PBE predicts that ordered Sc₀.₅In₀.₅N (R3̄m, #166) (+2% biaxial strain in the (10-10) plane) has a mean atomic volume of 13 A^3/atom.
rSCAN predicts that LaLi₂ (P6/mmm, #191) has a mean atomic volume of 27 A^3/atom.
SevenNet-0 (machine-learned potential) predicts that Al₂B₃Sb₅ (Imm2, #44) has a mean atomic volume of 22 A^3/atom.
PET-OMat-S (machine-learned potential) gives FeNi₃Pd₃Pt (P4̄m2, #115) a mean atomic volume of 13 A^3/atom.
LDA gives L12 Al₃Li (+0.75% uniaxial strain along [111]) a mean atomic volume of 16 A^3/atom.
SevenNet-l3i5 (machine-learned potential) predicts that CdPbPt (P4/nmm, #129) has a mean atomic volume of 25 A^3/atom.
LDA predicts that BN (Fmm2) (+0.75% biaxial strain in the (010) plane) has a mean atomic volume of 9 A^3/atom. When unstrained BN (F-43m) is measured, the volume is 5.91 Å³/atom (diffraction).
PET-OMat-S (machine-learned potential) predicts that CNNbZr (R3m, #160) (-1% biaxial strain in the (0001) plane) has a mean atomic volume of 12 A^3/atom.